{"formula": "SnGe4Te5", "sg": "Cm", "case": "(010) surface plane, 8.4 Å thin film", "xc": "rev-vdW-DF2", "VBM depth below vacuum [eV]": 4.59}
{"formula": "PdGaAl", "sg": "I4mm", "xc": "HISS", "density of states N(E) averaged over approximately E_F ± 0.4 eV [states/eV per atom]": 0.189}
{"formula": "Ga3Al2P2Sb3", "sg": "Cm", "xc": "DFT-PBEsol", "formation energy from the elements [eV/atom]": -0.23}
{"formula": "Ag5Al2", "sg": "R-3m", "case": "(10-11) surface, 12.5 Å film", "xc": "EAM (force field)", "γ_surf [J m-2]": 1.06}
{"formula": "NiTaO4", "sg": "I41md", "xc": "DFT-HSE06", "computed band gap [eV]": 2.38}
{"formula": "ScTaS4", "sg": "P2/m", "case": "sheet, 2-layer", "xc": "rev-vdW-DF2", "electron affinity [eV]": 6.13}
{"formula": "epsilon-Ag2V4O11", "sg": "C2/m", "measured": "a = 15.48, b = 3.582, c = 9.537 Å (on the paper's own axes)", "xc": "DFT-HSE06", "cell parameter a [Å]": 15.61, "b-axis lattice constant [Å]": 3.518, "cell parameter along the c axis [Å]": 9.586, "lattice parameter β (conventional cell) [deg]": 127.5}
{"formula": "GaAl2P3", "sg": "Pm", "case": "point defect S_P (site 4 of 6), substitution level 1/12", "xc": "DFT-r2SCAN", "substitution energy E_sub [eV]": 0.55}
{"formula": "IrBiS", "sg": "Pca21", "xc": "SevenNet-l3i5+D3(BJ) (machine-learned potential)", "K_0 [GPa]": 133}
{"formula": "ScZrTiAl", "sg": "P4/nmm", "case": "point defect Zr_Ti⁰, 32-atom simulation cell, with respect to the elemental phases", "xc": "r²SCAN+SOC", "E_form [eV]": 0.00}
{"formula": "CaMgTaN3", "sg": "P21/m", "case": "(100) surface plane, 11.5 Å thin film", "xc": "DFT-HSE06", "computed min. direct gap [eV]": 1.262}
{"formula": "Nb3S4", "sg": "P63/m", "case": "point defect Zr_Nb, substitution level 1/12", "xc": "DFT-r2SCAN", "substitution energy E_sub [eV]": -1.13}